| Compound | Space group | Case | Functional | Result | lab value |
|---|---|---|---|---|---|
| Cd3C2O5(CO3)2 | C2 | - | HSE06 hybrid DFT | theoretical energy band gap 4.84 eV | - |
| FeIr | Pm-3m | - | DFT (PBE) | ΔH_f -0.04 eV per atom | - |
| C4Cl6 | R-3 | - | r2SCAN+rVV10 | net magnetization 0.00 μB per atom | - |
| Ca2Ni3Si6 | Cmmm | - | r2SCAN meta-GGA | mass per unit volume 4.12 g/cm3; decomposition energy (negative if stable) -21 meV/atom; atomization energy per atom 4.76 eV per atom; total DOS at the Fermi energy 0.29 per eV per atom | - |
| manganese(II) perrhenate | P-3m1 | - | r2SCAN meta-GGA | mass per unit volume 4.98 g/cm3; decomposition energy (negative if stable) -17 meV/atom; atomization energy per atom 5.58 eV per atom | MnRe2O8 (phase not stated): density = 5.12 g/cm³ |
| BaAc2Si2O8 | R-3m | - | r2SCAN meta-GGA | decomposition energy (negative if stable) 16 meV/atom | - |
| distrontium cerate | Pbam | - | derived from the RPA on formation and cohesion (on PBEsol's orbitals) | RPA-calculated energy of formation per atom of oxygen -5.73 eV | - |
| lead(II) oxide | P-1 | - | r2SCAN+rVV10 | ΔH_f -1.17 eV per atom | PbO (litharge, P4/nmm): formation enthalpy = -217.3 kJ/mol, or -1.126 eV/atom (298 K) |
| He2CoFeF6 | P2/m | - | HSE06 hybrid DFT | E_g (HSE06) 3.98 eV | - |
| ZnSnF6 | R-3 | - | DFT (PBE) | V/N 14.7 Å^3/atom | volume = 13.55 Å³/atom (diffraction) |
| Tl2Cd3Se4 | Pnma | - | r2SCAN+rVV10 | ΔH_f -0.60 eV per atom | - |
| ClF3 | Pnma | - | r2SCAN+rVV10 | lattice energy (E_latt) 53.7 kJ/mol | - |
| NbVS4 | Pm | - | r2SCAN+rVV10 | ΔH_f -1.13 eV per atom | - |
| Zn7Ga11Sn7P25 | P1 | - | HSE06 hybrid DFT | theoretical energy band gap 1.97 eV | - |
| MnRuAl | P3m1 | - | DFT (PBE) | mass per unit volume 7.60 g/cm3; decomposition energy (negative if stable) 46 meV/atom; atomization energy per atom 5.08 eV per atom; total DOS at the Fermi energy 0.53 per eV per atom | - |
| KFeMo2O8 | P-3m1 | gap: HSE06, wavelength: 589, thickness: 500 | an independent-particle absorption spectrum (r2SCAN+U, shifted to HSE06's gap) | Abbe coefficient 20.3 | - |